Calculated properties

thiogallate-type cadmium aluminum selenide | DFT (PBEsol) | unit-cell edge length a 5.743 angstrom | c 10.74 angstrom | mass per unit volume 4.522 g/cm^3 | mean nearest-neighbour (NN) spacing 2.440 angstrom | average distance from Al to its 4 nearest neighbors 2.407 angstrom; vs experiment: a = 5.747, c = 10.68 Å (defect chalcopyrite, 298 K), density = 4.54 g/cm³ (tetragonal, chalcopyrite type, calculated from X-ray cell)
beta-yttrium pyrosilicate in #12 | PET-OMAD-S (machine-learned potential) | atomic volume 13 Å^3/atom; vs experiment: volume = 12.91 Å³/atom (100 K, diffraction)
tetragonal GaAlSb2 in #115 | DFT (PBE) (remark: without LO-TO splitting) | ω_max(Γ) 312 cm-1
cubic lithium antimonide | RPBE | calculated E_g 0.7 eV; vs experiment: band gap = 1.25 eV (β)